DFT results

When Pt2Ni2GeSi3 (Pm) (+1.6% (100) biaxial strain) is calculated with PBEsol, the N(E) within ~0.2 eV of E_F is 0.361 states/eV per atom and the half-trace of the in-plane stress tensor (compression negative) is 3.305 GPa. We ran TPSS on WC-type niobium nitride (P-6m2) and found that its N(E) within ~0.2 eV of E_F is 0.101 states/eV per atom. When nickel(II) telluride (R-3m) is calculated with LDA, the N(E) within ~0.2 eV of E_F is 0.588 states/eV per atom and the average Fermi velocity is 5.741 10⁵ m/s. We ran PBEsol on HfN (F-43m) (-2.4% biaxial strain in the (001) plane) and found that its N(E) within ~0.2 eV of E_F is 0.315 states/eV per atom, its average Fermi velocity is 7.522 10⁵ m/s, its energy difference ΔE with respect to the unstrained lattice is 16.65 meV/atom and its half-trace of the in-plane stress tensor (compression negative) is -7.677 GPa. We ran LDA on Ti2MoWCN (Imm2) (+1% (001) biaxial strain) and found that its N(E) within ~0.2 eV of E_F is 0.859 states/eV per atom. We ran PBEsol on CoZnO2 (P-6m2) and found that its N(E) within ~0.2 eV of E_F is 0.500 states/eV per atom and its spin polarisation in the vicinity of the Fermi level is -90.51 %. When TiCrC2 (R-3m) (under uniaxial strain of -1.2% in the [0001] direction) is calculated with WC, the N(E) within ~0.2 eV of E_F is 0.501 states/eV per atom and the average Fermi velocity is 2.855 10⁵ m/s. We ran LDA on BaHg2P2 (P-3m1) and found that its N(E) within ~0.2 eV of E_F is 0.065 states/eV per atom. When MgMnGe (P4/nmm) (under uniaxial strain of -0.75% in the [001] direction) is calculated with PBE, the N(E) within ~0.2 eV of E_F is 0.577 states/eV per atom, the spin polarisation in the vicinity of the Fermi level is -28.35 %, the max. atomic spin moment m_s is 2.189 μB, the energy difference ΔE with respect to the unstrained lattice is 0.451 meV/atom and the σ (uniaxial, tension positive) is -1.081 GPa. In the lab, unstrained MgMnGe (P4/nmm) shows an ordered moment of 2.9 μB (powder, for Mn, 2 K, neutron diffraction). When Ta3NbC4 (Pmmm) is calculated with PBE (remark: doubtful), the N(E) within ~0.2 eV of E_F is 0.315 states/eV per atom. We ran PBEsol on Zr3CN2 (P-3m1) (+1% (0001) biaxial strain) and found that its N(E) within ~0.2 eV of E_F is 0.300 states/eV per atom, its energy difference ΔE with respect to the unstrained lattice is 3.600 meV/atom and its half-trace of the in-plane stress tensor (compression negative) is 4.968 GPa. We ran PBE on ZnGeO2 (P4/nmm) and found that its N(E) within ~0.2 eV of E_F is 0.143 states/eV per atom. We ran PBE on TaMoS4 (P-6m2) (-1.5% biaxial strain in the (0001) plane) and found that its N(E) within ~0.2 eV of E_F is 0.386 states/eV per atom. When Sc2Pd3Al3 (P-4m2) (+2.25% (001) biaxial strain, out-of-plane dimension fixed) is calculated with PBEsol, the N(E) within ~0.2 eV of E_F is 0.770 states/eV per atom, the energy difference ΔE with respect to the unstrained lattice is 13.08 meV/atom and the half-trace of the in-plane stress tensor (compression negative) is 5.401 GPa. When palladium monogermanide (P63/mmc) (wurtzite-type initial configuration) is calculated with PBE (remark: doubtful), the N(E) within ~0.2 eV of E_F is 0.594 states/eV per atom and the average Fermi velocity is 6.395 10⁵ m/s. We ran RPBE on copper(III) oxide (Pn-3m) and found that its N(E) within ~0.2 eV of E_F is 0.860 states/eV per atom. We ran LDA on InBAs2 (P3m1) and found that its N(E) within ~0.2 eV of E_F is 0.174 states/eV per atom and its average Fermi velocity is 4.243 10⁵ m/s. We ran PBE+D3(BJ) on TiVI6 (P-31m) and found that its N(E) within ~0.2 eV of E_F is 0.550 states/eV per atom, its spin polarisation in the vicinity of the Fermi level is 54.90 % and its max. atomic spin moment m_s is 2.133 μB. When Ge5C3 (P3m1) (at 12 GPa) is calculated with GFN1-xTB (tight binding), the N(E) within ~0.2 eV of E_F is 0.322 states/eV per atom. We ran PBE on TaZr3C4 (P-6m2) (remark: doubtful) and found that its N(E) within ~0.2 eV of E_F is 0.239 states/eV per atom. We ran optB88-vdW on Hf2CSi (Pmmn) (at 6 GPa) and found that its N(E) within ~0.2 eV of E_F is 0.220 states/eV per atom. When Ni2GaAl2 (P3m1) is calculated with PBEsol+SOC, the N(E) within ~0.2 eV of E_F is 0.270 states/eV per atom. We ran WC on Hf3W2N5 (R-3m) and found that its N(E) within ~0.2 eV of E_F is 0.406 states/eV per atom. We ran vdW-DF-C09 on TaRu3 (Pm-3m) (+0.5% uniaxial strain along [110]) and found that its N(E) within ~0.2 eV of E_F is 1.098 states/eV per atom and its average Fermi velocity is 4.913 10⁵ m/s.